Q: What does PET-OMat-S+D3(BJ) (machine-learned potential) give for magnesium cadmium zinc telluride (MgCd2Zn4Te7) (R3m, No. 160)?
A: The formation energy is -0.42 eV per atom.

Task: estimate the r²SCAN result for Mg4Nb2O9 (P3).
Answer: formation energy -2.96 eV per atom
As measured, Mg4Nb2O9 (P-3c1) has a formation enthalpy of -4424 kJ/mol (powder, DSC heat of reaction of MgO with Nb2O5).

Q: What does GGA-PBEsol give for silver indium fluoride (Ag2InF5) (Cmcm, No. 63)?
A: The formation energy is -1.69 eV per atom.

Q: What does LDA give for iron gallium silicide (Fe10Ga5Si) (Immm, No. 71) (remark: doubtful: it includes the strain energy of another functional's geometry)?
A: The formation energy is -0.21 eV per atom.

Task: estimate the PET-OMat-S (machine-learned potential) result for TiHg intermetallic (P4/nmm, No. 129).
Answer: formation energy 0.00 eV per atom

Q: What does r²SCAN+rVV10 give for Sc4AsSe3 (Cmmm, No. 65) (remark: doubtful: it includes the strain energy of another functional's geometry)?
A: The formation energy is -1.82 eV per atom.

Task: estimate the GGA-PBEsol result for iron platinum boride (Fe2PtB2) (P4/mbm, No. 127).
Answer: formation energy -0.23 eV per atom

Task: estimate the optB88-vdW result for cubic SrWO3 (remark: doubtful: it includes the strain energy of another functional's geometry).
Answer: formation energy -2.79 eV per atom

Q: What does PET-OMAD-S (machine-learned potential) give for magnesium mercury zinc sulfide (MgHg2Zn3S6) (Cm, No. 8)?
A: The formation energy is -0.69 eV per atom.

Q: What does r²SCAN+D3(BJ) give for BiAsSe2Te (R-3m, No. 166)?
A: The formation energy is -0.16 eV per atom.

Task: estimate the vdW-DF2 result for CrRhPtPd intermetallic (P4mm, No. 99) (remark: doubtful: it includes the strain energy of another functional's geometry).
Answer: formation energy -0.07 eV per atom

Task: estimate the r²SCAN result for In4Al2NAs5 (P3m1).
Answer: formation energy -0.36 eV per atom